Simulation summary

compound, symmetry, method, computed band gap [eV], expt.
GePtSr2, P21/m, DFT (r2SCAN), 0.0, -
PdRuZr4, Cmmm, DFT (r2SCAN), 0.0, -
Ca2LuRuO6, C2/m, hybrid DFT (HSE06), 2.4, -
Mn3O2Sb2Sr2, I4/mmm, hybrid DFT (HSE06), 0.0, -
C9H16O5, P21, r²SCAN+rVV10, 6.0, -
CaFe2Ga, Pmma, DFT (r2SCAN), 0.0, -
AsS3Sc, Pnma, hybrid DFT (HSE06), 1.6, -
Zn3FeO4, Amm2, hybrid DFT (HSE06), 0.6, -
Ba3MgO6Pt, R-3c, GW (G0W0@r²SCAN), 4.8, -
La3O7Sb, Cmcm, GW (G0W0@r²SCAN), 5.1, -
MoO3, Cmcm, GW (G0W0@r²SCAN), 1.0, MoO3 (Pnma): optical gap = 3.05 eV
F3RbTl2, Pmc21, hybrid DFT (HSE06), 3.2, -
Ta4Pt3S16, C2/m, hybrid DFT (HSE06), 0.0, -
K4O4Rh, C2/m, hybrid DFT (HSE06), 2.6, -
I6Na2PuTl, R3, hybrid DFT (HSE06), 2.6, -
NiO6Sb2, P42/mnm, GW (G0W0@r²SCAN), 2.2, "NiO6Sb2 (tetragonal trirutile, P42/mnm): band gap = 3.2 eV (powder, nanostructure, UV-vis absorption)"
Cu2PdCl4, I4/m, hybrid DFT (HSE06), 1.9, -
AgBi2IrO8, Cmmm, hybrid DFT (HSE06), 0.0, -
C9H11N3S2, P-1, r²SCAN+rVV10, 2.4, -
MnInGaF6, P312, hybrid DFT (HSE06), 4.3, -
MgPd3Sn4Sr2, P-4m2, DFT (r2SCAN), 0.0, -
Ga3HfIr4Y2, P-4m2, DFT (r2SCAN), 0.0, -
Au2LaSi2Y, P-3m1, hybrid DFT (HSE06), 0.0, -
Cl6NaPbY, P-31c, hybrid DFT (HSE06), 4.9, -
C38H34N6O2, P-1, hybrid DFT (HSE06), 0.9, -
CaAgW2O8, P-1, hybrid DFT (HSE06), 1.6, -
CsGePuS4, P-1, hybrid DFT (HSE06), 2.9, -
CaLaO6Pu, P-31c, DFT (r2SCAN), 2.1, -
CoC2O4·2H2O, C2/c, r²SCAN+U+rVV10, 3.0, -
Ba4MgO12Sn3, Im-3m, DFT (r2SCAN), 0.0, -
Ba2O7Ta2, C2/m, hybrid DFT (HSE06), 5.7, -
BrHK2, Pnma, hybrid DFT (HSE06), 4.7, -